* tetragonal BaAg4Te3 (space group P4/mmm): r²SCAN+rVV10 energy of formation -0.56 eV per atom
* TbS (space group Fm-3m): r2SCAN meta-GGA energy of formation -2.30 eV per atom
* rhombohedral CsLaS2 (space group R-3m): r²SCAN+rVV10 energy of formation -2.19 eV per atom
* tetragonal Sr3GeO5 (space group I4cm): r2SCAN meta-GGA energy of formation -2.77 eV per atom
* monoclinic CaHfGe2O7 (space group C2): r2SCAN meta-GGA energy of formation -2.70 eV per atom
* layered Li2MnO3 (space group C2/m): r²SCAN+U energy of formation -2.20 eV per atom [measured: formation enthalpy -1230 kJ/mol, or -2.13 eV/atom (powder, quoted experimental value)]
* monoclinic Sr2GeTe2S2 (space group P21/m): r²SCAN+rVV10 energy of formation -1.43 eV per atom
* monoclinic HoMoO4F (space group P21/c): r2SCAN meta-GGA energy of formation -3.10 eV per atom
* orthorhombic Na2ZnSi2O6 (space group Fdd2): r2SCAN meta-GGA energy of formation -2.55 eV per atom
* BaMn2(P2O7)2 (space group P-1): r²SCAN+U energy of formation -2.56 eV per atom
* rhombohedral Li4NCl (space group R-3m): r2SCAN meta-GGA energy of formation -1.01 eV per atom
* BaCuSi2O6 (space group I4/mmm): r2SCAN meta-GGA energy of formation -2.69 eV per atom
* Ho(SeO3)F (space group P21/c): r2SCAN meta-GGA energy of formation -2.61 eV per atom
* hexagonal MnNiP (space group P-62m): r2SCAN meta-GGA energy of formation -0.64 eV per atom
* MnSbSe4 (space group C2/m): r²SCAN+rVV10 energy of formation -0.42 eV per atom
* tetragonal BiOI: r²SCAN+rVV10 energy of formation -1.10 eV per atom
* NZP-type BaZr4(PO4)6: r2SCAN meta-GGA energy of formation -3.04 eV per atom
* rhombohedral CaHfO3 (space group R-3): r2SCAN meta-GGA energy of formation -3.62 eV per atom [measured: CaHfO3 (Pnma): formation enthalpy -433 kcal/mol (298 K)]
* monoclinic MgSn(SO4)2 (space group C2/m): r2SCAN meta-GGA energy of formation -1.78 eV per atom
* monoclinic La2ZnMnO6 (space group C2/m): r²SCAN+U energy of formation -2.91 eV per atom
* BaTaO3 (space group Pm-3m): r2SCAN meta-GGA energy of formation -3.14 eV per atom
* spinel Y2CdSe4: r²SCAN+rVV10 energy of formation -1.77 eV per atom
* cubic RbAlO2 (space group Fd-3m): r2SCAN meta-GGA energy of formation -2.77 eV per atom
* orthorhombic K2SiP2 (space group Ibam): r²SCAN+rVV10 energy of formation -0.61 eV per atom